Calculations on the (221) surface of Ta3Sb (space group Pm-3n) with DFT-r2SCAN yield a WF of 3.88 eV.
With r2SCAN, for its lowest face, we obtain for T2-MgAl₂C₂ (space group No. 164) an E_surf of 1.36 J/m² and an ionisation potential (IP) of the facet of 4.01 eV.
Calculations on Y₄AgSe₃ (space group No. 166) with r2SCAN+rVV10 yield a total magnetic moment per atom of 0.00 Bohr magnetons per atom.
With an estimate of Ce³⁺'s light (PBEsol ΔSCF and a learned potential's force constants), we obtain for Cs3Sr2H7 (space group I4/mmm) an estimated Stokes shift for trivalent cerium of 0.32 eV and an estimated spectral width of each of the two luminescence bands of trivalent cerium at room temperature of 337 meV.